| Compound | Symmetry | System | lab value | Functional | Remark | Result |
|---|---|---|---|---|---|---|
| Pt3In2 | P63/mmc | -1% uniaxial strain along [1-100] | - | GGA-PBEsol | - | volume 18.5 Å³ per atom |
| NbRu4Al | #216 | - | - | r²SCAN | - | density of states within about 0.2 eV of the Fermi level 1.089 states/eV per atom; shear modulus (Hill average) 48.18 GPa; Young's modulus (Hill average) 135.9 GPa; elastic constant C11 283.3 GPa; elastic constant C12 235.8 GPa; elastic constant C44 77.11 GPa |
| MgSn3O4 | #99 | under an applied pressure of 1 GPa | - | r2SCAN+D3(BJ) | - | change in volume -3.673 % |
| RuNb3CrN5 | #44 | - | - | SCAN+rVV10 | - | density of states within about 0.2 eV of the Fermi level 0.375 states/eV per atom; spin polarisation near the Fermi level 13.45 %; largest spin moment on one atom 2.790 μB |
| NbNi2Si | #225 | - | - | LDA | without LO-TO splitting | top optical phonon 271 cm⁻¹ |
| Sc3O | #182 | (0001) plane strained biaxially by +1.5% | - | WC | - | density of states within about 0.2 eV of the Fermi level 1.425 states/eV per atom |
| C32H26N2O4 | P-1 | - | - | r2SCAN+D3(BJ) | doubtful: the cell isn't fully relaxed | energy of formation -0.23 eV per atom |
| La4IrRh3Au2 | #8 | +2.25% uniaxial strain parallel to [100] | - | HSE | - | calculated band gap 0.00 eV |
| Mg4Ta2Pd3Pt3 | #123 | - | - | vdW-DF-C09 | - | energy of formation -0.67 eV per atom |
| Cs3Cu2I | #123 | - | - | GGA-PBEsol | - | lowest optical phonon at the zone centre (negative if imaginary) 19.54 cm⁻¹ |
| Pb4MgSeTe4 | #139 | - | - | GGA-PBEsol | - | bulk modulus 44 GPa |
| TcPdO4 | #14 | (001) plane strained biaxially by +1.5% | - | r²SCAN | - | density of states within about 0.4 eV of the Fermi level 0.512 states/eV per atom; energy relative to the unstrained cell 3.453 meV/atom; mean in-plane stress, positive in tension 3.613 GPa |
| W3Ir2Ni | #123 | - | - | PBEsol+DMFT | - | largest lasting moment of a d shell in the paramagnet 0.106 μB; largest instantaneous moment of a d shell 1.053 μB; mass enhancement of the quasiparticles 1.101 |
| Sr2MgS3 | #164 | - | - | HSE | - | bulk modulus 58 GPa |
| WMoS3Se | - | sheet | - | r²SCAN | without LO-TO splitting | top optical phonon 443 cm⁻¹ |
| Cs2PdIClBr2 | Pm | - | - | HSE | - | mean distance from the Pd site to its 4 nearest neighbours 2.465 Å |
| Ru3PtAl4 | #166 | - | - | TM | - | density of states within about 0.2 eV of the Fermi level 0.346 states/eV per atom |
| HfTa2Mn3 | #139 | I4/mmm chemical order, 67% hetero-pairs | - | MACE-MPA-0 (machine-learned potential) | - | volume 14.7 Å³ per atom |
| Zr2MnIr2RhAl2 | #115 | - | - | r2SCAN-L | - | calculated band gap 0.00 eV |
| Ga2GeN | #194 | under an applied pressure of 6 GPa | - | GGA-PBEsol | - | volume 13.1 Å³ per atom |
| C12H8N2S4 | P-1 | - | - | HSE06+D3(BJ) | - | volume 11.7 Å³ per atom |
| Sc3Ir2Zn | P4/mmm | - | - | r2SCAN-L | - | density of states within about 0.2 eV of the Fermi level 0.364 states/eV per atom |
| RuAl2 | Cmcm | - | RuAl2 (Fddd): density = 6.206 g/cm³ (X-ray) | r²SCAN | - | density 6.241 g/cm³; mean distance to the nearest neighbour 2.568 Å; lattice constant a 3.143 Å; lattice constant b 12.68 Å; lattice constant c 4.141 Å; shortest distance from Ru to another atom 2.548 Å |
| MnB4 | #58 | - | MnB4 (C2/m): volume = 7.33 Å³/atom (diffraction) | GGA-PBEsol | - | volume 7.1 Å³ per atom |
| YAl6BN8 | #156 | - | - | HSE | - | mean electron mass 1.52 electron masses |
| SrRhO6Br | #149 | - | - | r²SCAN | - | lattice constant a 5.092 Å; lattice constant c 5.393 Å; density 5.025 g/cm³; mean distance to the nearest neighbour 1.954 Å |
| Pb3Si3N8 | #174 | at the lattice parameters of Ge3Si3N8 | - | PET-OMAD-S (machine-learned potential) | - | shear modulus (Hill average) 34.07 GPa; Young's modulus (Hill average) 97.48 GPa; elastic constant C11 348.3 GPa; elastic constant C12 203.2 GPa; elastic constant C13 140.1 GPa; elastic constant C33 450.8 GPa |
| Cr2InC | #160 | - | - | GGA-PBEsol | without LO-TO splitting | top optical phonon 672 cm⁻¹ |
| rutile VO2 | - | ↑↑↓↓ spin order | - | LDA | - | net moment 0.00 μB per atom |
| BaGe3Te4 | #6 | (100) plane strained biaxially by -0.75% | - | GLLB-SC | - | calculated smallest direct gap 1.007 eV |
| Ba4Bi2S | #139 | - | - | mBEEF | - | volume 45.2 Å³ per atom |
| HfVS3Te | #156 | (0001) plane strained biaxially by -3% | - | GGA-PBEsol | - | density of states within about 0.2 eV of the Fermi level 0.519 states/eV per atom; spin polarisation near the Fermi level 43.14 %; largest spin moment on one atom 1.024 μB |